Computed values

Measurements on undoped TaNO (P21/c) find a band gap of 2.5 eV. Platinum at the tantalum position in baddeleyite-type TaNO (1 in 8) was studied in GW (G₀W₀@r2SCAN), where its computed max. energy gap near E<sub>F</sub> equals 1.231 eV and its computed energy gap between occupied and unoccupied states equals 1.231 eV.
When undoped ZnTe (cubic, F-43m) is measured, the band gap is 2.25 eV (300 K). Within DD-RSH-CAM, beryllium at the zinc position in zinc blende ZnTe (1 in 16) is found to have a computed max. energy gap near E<sub>F</sub> of 2.665 eV and a computed energy gap between occupied and unoccupied states of 2.665 eV.
Sr<sub>2</sub>LaInTe<sub>4</sub> in P2/m, monoclinic was studied in HSE06 hybrid DFT, where its computed max. energy gap near E<sub>F</sub> equals 0.497 eV and its computed energy gap between occupied and unoccupied states equals 0.497 eV.
Within HSE06 hybrid DFT, K<sub>2</sub>NaInAs<sub>2</sub> in C2/c, monoclinic is found to have a computed max. energy gap near E<sub>F</sub> of 1.357 eV and a computed energy gap between occupied and unoccupied states of 1.357 eV.
Measurements on undoped KCeSiS4 (P21/m) find an optical gap of 2.68 eV (powder, diffuse reflectance). Within HSE06 hybrid DFT, N substituting for S (site 2 of 3) in KCeSiS4 in P21/m (6.25% N) (remark: doubtful) is found to have a computed max. energy gap near E<sub>F</sub> of 1.770 eV.
Within HSE06 hybrid DFT, Al<sub>6</sub>Ge<sub>5</sub> in R-3c, rhombohedral is found to have a computed max. energy gap near E<sub>F</sub> of 0.846 eV and a computed energy gap between occupied and unoccupied states of 0.846 eV.
Within M08-SO, CdZn<sub>5</sub>SSe<sub>5</sub> in Cm, monoclinic is found to have a computed max. energy gap near E<sub>F</sub> of 4.187 eV and a computed energy gap between occupied and unoccupied states of 4.187 eV.
Within DSH, fluorine at the nitrogen position (site 4 of 8) in ZnN<sub>6</sub> in C2, monoclinic (2.78% F) is found to have a computed max. energy gap near E<sub>F</sub> of 5.818 eV, a computed energy gap between occupied and unoccupied states of 5.818 eV, a cell spin magnetic moment of 2 Bohr magnetons and a largest local magnetic moment (spin contribution) of 0.622 Bohr magnetons.
Sr substituting for Ba (8-fold site) in Ba2Sc2O5 in P4/mmm (1 in 8) was studied in evGW@r2SCAN, where its computed max. energy gap near E<sub>F</sub> equals 3.303 eV and its computed energy gap between occupied and unoccupied states equals 3.303 eV.
As measured, undoped AlP (zincblende, F-43m) has a band gap of 2.43 eV (300 K, indirect). Cl substituting for P in zinc-blende AlP in F-43m (1 in 27) was studied in PBE0-1/3, where its computed max. energy gap near E<sub>F</sub> equals 2.467 eV.
A neutral O interstitial in ThFeH6 in R-3m (32-atom cell) was studied in GGA-PBEsol, where its computed max. energy gap near E<sub>F</sub> equals 1.161 eV and its computed energy gap between occupied and unoccupied states equals 1.161 eV.
Experimentally, Mg0.5Zn0.5O (alloy) has a band gap of 4.5 eV (film). Within HISS, the neutral magnesium vacancy in MgZnO<sub>2</sub> in P-4m2, tetragonal (32-atom cell) (remark: doubtful) is found to have a computed max. energy gap near E<sub>F</sub> of 1.531 eV.
Tungsten at the rhenium position in NiRe<sub>2</sub>O<sub>8</sub> in P-3m1, trigonal (1 in 6) was studied in HSE06 hybrid DFT, where its computed max. energy gap near E<sub>F</sub> equals 3.834 eV, its computed energy gap between occupied and unoccupied states equals 0.840 eV, its cell spin magnetic moment equals 7 Bohr magnetons and its largest local magnetic moment (spin contribution) equals 1.837 Bohr magnetons.
Experiment gives undoped AgGaTe2 (chalcopyrite, I-42d) a band gap of 1.32 eV (300 K). Within r2SCANh, sodium at the silver position in chalcopyrite AgGaTe<sub>2</sub> (1 in 8) is found to have a computed max. energy gap near E<sub>F</sub> of 1.390 eV and a computed energy gap between occupied and unoccupied states of 1.390 eV.
Within r2SCAN meta-GGA, MgNbOsGa in F-43m is found to have a computed max. energy gap near E<sub>F</sub> of 0.583 eV and a computed energy gap between occupied and unoccupied states of 0.583 eV.
Measurements on WO3 (hexagonal, P6/mmm) find a band gap of 2.74 eV (nanostructure, UV-vis diffuse reflectance). Within HSE06 hybrid DFT, manganese at the tungsten position in hexagonal WO<sub>3</sub> in P6/mmm, hexagonal (11.1% Mn) (remark: doubtful: the cell isn't fully relaxed) is found to have a computed max. energy gap near E<sub>F</sub> of 0.900 eV, a computed energy gap between occupied and unoccupied states of 0.760 eV, a cell spin magnetic moment of 5 Bohr magnetons and a largest local magnetic moment (spin contribution) of 2.555 Bohr magnetons.